formula & space group & theory & atomic volume [Å³/atom] & experiment \\
\hline
CCPS (CuCrP$_2$S$_6$) & Cc & PBE & 22.9 & CuCrP2S6 (Pc): volume 19.53 Å³/atom (diffraction) \\